When the (0001) surface of In2S3 (R-3c) (5.9 Å film) is calculated with DFT (PBEsol), the IP is 5.9 eV.
When a neutral missing Si atom (VSi) (next to 4 C) in GeSi3C3Sn (P3m1, #156) (32-atom cell, chemical potentials of the pure elements) is calculated with RPBE (remark: doubtful: it includes the strain energy of another functional's geometry), the formation enthalpy is 3.7 eV.
When the (11-20) magnesium germanium nitride surface (P3m1, #156) (8.0 Å thin film) is calculated with HSE06@PBE, the calculated smallest direct gap is 2.060 eV. When MgGeN2 (Pna21) is measured, the band gap is 4.28 eV (film, optical transmittance).
When a neutral Cd-on-Mg antisite in MgCdZnO3 (P3m1) (24-atom cell, from the pure elements) is calculated with PET-OMAD-S (machine-learned potential), the formation enthalpy is 3.9 eV.
When the (11-20) scandium aluminate surface (R-3, #148) (5.1 Å thin film) is calculated with rigid-ion Morse (force field), the specific surface energy is 2.0 J/m2.
We ran PBE+SOC on the (0001) 4H-silver surface (11.7 Å thin film) and found that its average DOS within approximately ±0.2 eV of the Fermi level is 0.288 states/eV per atom.
We ran DFT (PBEsol) on Ge replacing Al (GeAl) (site 2 of 2) in InGaAl2N4 (Pm, #6) (x_Ge = 12.5%) and found that its calculated max. energy gap near E_F is 1.567 eV and its calculated ε(lowest unoccupied) − ε(highest occupied) is 0.000 eV.
When Na4HgP2 (R-3m, #166) is calculated with r2SCAN meta-GGA, the a-axis lattice constant is 4.965 Å and the c is 25.53 Å. In the lab, Na4HgP2 (R-3m) shows a = 5.008, c = 25.447 Å (diffraction).
When a (110) film of In (about 13 Å thick, with Ag for the outermost In) is calculated with DFT-LDA, the average DOS within approximately ±0.2 eV of the Fermi level is 0.364 states/eV per atom.
When φ-AgIn2 (I4/mcm) is calculated with r2SCAN meta-GGA (remark: doubtful: it includes the strain energy of another functional's geometry), the ΔE_f is 0.0 eV per atom.
When Y4In4AlGaN10 (P2/m) is calculated with SevenNet-0+D3(BJ) (machine-learned potential), the ΔE_f is -0.8 eV per atom.
We ran GFN1-xTB (tight binding) on InGaAl2P3As (Pmm2, #25) and found that its compression modulus is 69 GPa.
When Zr3Ru3V2Si (P-6, #174) is calculated with PET-MAD-S 1.6 (machine-learned potential) (remark: doubtful: the cell and its end members may not have kept one structure), the mixing energy relative to ZrRuSi and ZrRuV in the P-62m structure is 11.96 meV atom⁻¹.
When the (101) MgZnO2 surface (I41/amd, #141) (7.7 Å thin film) is calculated with PBE0@PBE, the electron affinity χ is 3.4 eV.
When orthorhombic vanadium pentoxide (Pmmn, #59) is calculated with DFT-LDA (remark: doubtful: it relaxed to a cell whose proportions differ from the given one's by over 8%), the calculated band gap is 1.3 eV. In the lab, it shows a band gap of 2.23 eV.
When CaSnTe2 (P4/mmm) is calculated with DFT-LDA, the atomic volume is 31 Å^3/atom.
When Ta replacing W (TaW) (next to 4 Se, 2 Te and 2 W) in W3MoSe4Te4 (Pm, #6) (1-in-6 replacement) is calculated with SevenNet-0 (machine-learned potential) (remark: doubtful: it includes the strain energy of another functional's geometry), the substitution energy E_sub is -0.8 eV.
We ran DFT (PBEsol) on SnSiO4 (P2, #3) and found that its a-axis lattice constant is 5.739 Å, its cell parameter along the b axis is 5.274 Å and its c is 8.401 Å.
When a neutral H interstitial in ZnO (F-43m) (32-atom cell) is calculated with DFT (PBEsol), the maximum host-atom displacement is 0.395 Å.
When a neutral missing Sn atom (VSn) in zinc-blende SiSn (simulation box of 32 atoms) is calculated with PW91, the net μ_spin per cell is 0.004 μ_B and the max. atomic spin moment m_s is 0.000 μ_B.
When the (11-20) Ga3Al2Sb5 surface (R3m, #160) (4.4 Å thin film) is calculated with DFT (PBE), the calculated smallest direct gap is 1.331 eV. As measured, Al0.4Ga0.6Sb (alloy, F-43m) has a band gap of 1.16 eV (300 K, cast ingot, p-type 8.6e17 to 2.8e18 cm-3, optical).
We ran HSE06@PBE on a neutral missing Se atom (VSe) in zinc selenide (simulation box of 32 atoms) and found that its calculated max. energy gap near E_F is 2.544 eV and its calculated ε(lowest unoccupied) − ε(highest occupied) is 2.544 eV. In the lab, undoped ZnSe (F-43m) shows a band gap of 2.8 eV (0 K).
When Mg2InGa3O8 (R-3m, #166) is calculated with HSE06@PBE, the calculated band gap is 4.0 eV.
We ran PW91 on a slab cut parallel to the (110) plane of rhodium aluminide (approximately 8 Å thick) and found that its average DOS within approximately ±0.2 eV of the Fermi level is 0.424 states/eV per atom.
When the (010) Ta2AsP surface (Imm2, #44) (5.1 Å thin film) is calculated with PW91, the average DOS within approximately ±0.2 eV of the Fermi level is 0.776 states/eV per atom.
We ran DFT-LDA on the (010) ZrTi2N3 surface (Immm, #71) (6.6 Å thin film) (remark: doubtful: it includes the strain energy of another functional's geometry) and found that its specific surface energy is 1.8 J/m2.
We ran DFT (PBEsol) on a slab cut parallel to the (100) plane of AlCu (approximately 9 Å thick) and found that its work function Φ is 4.1 eV.
When a neutral missing B atom (VB) in calcite-type indium borate (simulation box of 40 atoms) is calculated with r2SCAN meta-GGA, the calculated max. energy gap near E_F is 1.730 eV and the calculated ε(lowest unoccupied) − ε(highest occupied) is 0.734 eV. In experiments on undoped InBO3 (R-3c), the band gap is 5.4 eV (powder).
We ran DFT (PBE) on the (11-20) surface of C3Si (R3m) (5.7 Å film) and found that its specific surface energy is 1.1 J/m2.
We ran PET-OMat-S (machine-learned potential) on the (111) L12 Fe3Ga surface (Pm-3m, #221) (4.2 Å thin film) and found that its specific surface energy is 1.8 J/m2.
When the (11-20) surface of NiAs-type CrSb (P63/mmc) (8.0 Å film) is calculated with DFT (PBE), the specific surface energy is 1.0 J/m2.
When a neutral Co vacancy in FeCoPtNi (P4/mmm) (32-atom cell) is calculated with DFT (PBE), the average outward displacement of the defect's nearest neighbors is -0.021 Å and the maximum host-atom displacement is 0.061 Å.